{"formula": "Cu₂SrO₃", "sg": "Cmmm", "xc": "PBE", "volume [Å³/atom]": 13.8}
{"formula": "luzonite-type GaIn₃As₄", "sg": "P4̄3m", "xc": "PET-MAD-S 1.6+D3(BJ) (machine-learned potential)", "volume [Å³/atom]": 26.5}
{"formula": "GaAl₅As₄Sb₂", "sg": "Cm", "xc": "r2SCAN", "volume [Å³/atom]": 24.9}
{"formula": "ZrCoBi", "sg": "F-43m", "xc": "PBEsol", "volume [Å³/atom]": 19.3}
{"formula": "fcc lanthanum", "xc": "PBEsol", "volume [Å³/atom]": 33.8, "lab value": "volume = 37.30 Å³/atom (diffraction)"}
{"formula": "Al₄ZnMgO₈", "sg": "F4̄3m", "xc": "rigid-ion Morse (force field)", "volume [Å³/atom]": 9.4}
{"formula": "SnBa₂Ge₅", "sg": "Amm2", "xc": "LDA", "volume [Å³/atom]": 25.1}
{"formula": "magnesium aluminum oxide spinel", "sg": "Fd3̄m", "xc": "SevenNet-0 (machine-learned potential)", "volume [Å³/atom]": 9.7, "lab value": "volume = 9.45 Å³/atom (diffraction)"}